{"formula": "SrGa2As2", "sg": "#10", "case": "temperature: 300, bands: hse06, carriers: electrons, doping: 18", "xc": "AMSET without the carriers' screening of phonons (r2SCAN's bands fitted to HSE06's, with spin-orbit coupling)", "AMSET electron drift mobility at T = 300 K [cm²/Vs]": 651, "electron mobility μe at 300 K along the second-highest-mobility axis (AMSET) [cm²/Vs]": 675, "Fröhlich scattering fraction for electrons in the impurity-free crystal at 300 K [%]": 97, "electron POP scattering rate at 300 K (undoped crystal) [per ps]": 17.0, "μe (AMSET, n = 10¹⁸ cm⁻³, T = 300 K) [cm²/Vs]": 488, "AMSET electrical conductivity at 300 K and an electron concentration of 10¹⁸ cm⁻³ [S/cm]": 78}
{"formula": "CaCrF6", "sg": "#148", "experiment": "volume 14.54 Å³/atom (diffraction)", "xc": "r2SCANh", "volume per atom [A^3/atom]": 14.3}
{"formula": "TiNi6Zn", "sg": "P4/mmm", "case": "compare: mixture", "xc": "GGA-PBEsol", "V_PBEsol [A^3/atom]": 11.07, "PBEsol formation enthalpy ΔHf at 0 K [eV atom⁻¹]": -0.326, "highest PBEsol on-site magnetic moment [Bohr magnetons]": 0.21}
{"formula": "NiSbAs", "sg": "#31", "xc": "r2SCAN+rVV10, harmonic", "r2SCAN minimum phonon frequency ω_min over cell-doubling modes (< 0 if imaginary) [cm-1]": 63, "highest q = 0 phonon frequency from the analytic part of the r2SCAN dynamical matrix [cm-1]": 269, "r2SCAN-calculated lowest optical vibrational frequency at Γ (minus sign for imaginary modes) [cm-1]": 100, "centre of gravity of the r²SCAN vibrational density of states [cm-1]": 173, "ZPVE (r²SCAN) [meV atom⁻¹]": 32.1, "ω_upper/ω_lower of the lowest phonon gap (r2SCAN, 1 if none)": 1}
{"formula": "SmCdGa", "sg": "P-62m", "xc": "r2SCAN, from the optical spectrum", "ħω_p (Drude) [eV]": 1.52}
{"formula": "caesium hexachloroniobate(V) (CsNbCl6)", "sg": "#15", "case": "wavelength: 330, thickness: 2000, diameter: 50, bias: 3, gap: HSE06, bands: semilocal", "xc": "HSE06, with r2SCAN's spin-orbit correction", "computed photodiode band gap [eV]": 3.38}
{"formula": "Sc3CrO6", "sg": "R-3", "xc": "r2SCAN+U", "shear elastic modulus [GPa]": 87, "Young's modulus [GPa]": 227}
{"formula": "Ba4OF3", "sg": "#166", "xc": "r2SCAN meta-GGA", "spin polarization of the current (negative for minority spin) [%]": 0.00, "smallest principal plasma frequency [eV]": 1.54, "highest Drude plasma frequency along any direction [eV]": 3.04, "resistivity scaling figure of merit ρ0 × λ [10⁻¹⁶ Ω m²]": 29.6, "ρλ along the best axis [10⁻¹⁶ Ω m²]": 22.8, "ρλ figure of merit along the least favorable axis [10⁻¹⁶ Ω m²]": 73.4}
{"formula": "nickel orthovanadate (Ni3V2O8)", "sg": "#64", "xc": "r2SCAN meta-GGA", "remark": "the magnetic order is undecided", "net spin moment [μB per atom]": 0.15}
{"formula": "In2AsP", "sg": "#115", "xc": "HSE06 hybrid DFT", "computed Eg [eV]": 0.89}
{"formula": "In3GaO6", "sg": "#148", "xc": "G0W0@r2SCAN, before the exciton", "computed Eg (G0W0, no excitonic correction) [eV]": 3.30}
{"formula": "Ti3GeO8", "sg": "#21", "xc": "r2SCAN+rVV10", "net spin moment [μB per atom]": 0.00}
{"formula": "ZrFe3Si2", "sg": "P6/mmm", "xc": "r2SCAN meta-GGA", "volume per atom [A^3/atom]": 13.5}
{"formula": "dicalcium stannate (Ca2SnO4)", "sg": "#55", "xc": "Kwant, on bands from HSE06 with spin-orbit coupling", "remark": "or more, for an indirect gap, without phonons", "tunnelling resistance at zero bias [log₁₀ of Ω cm²]": 5}
{"formula": "Cu2AlSe3", "sg": "Cc", "xc": "r2SCAN meta-GGA", "net spin moment [μB per atom]": 0.00}
{"formula": "Ga2AlP3", "sg": "I-4m2", "xc": "HSE06 hybrid DFT", "lattice contribution to the thermal conductivity at 300 K, maximum over all directions (Boltzmann transport, HSE06) [W m-1 K-1]": 55.72}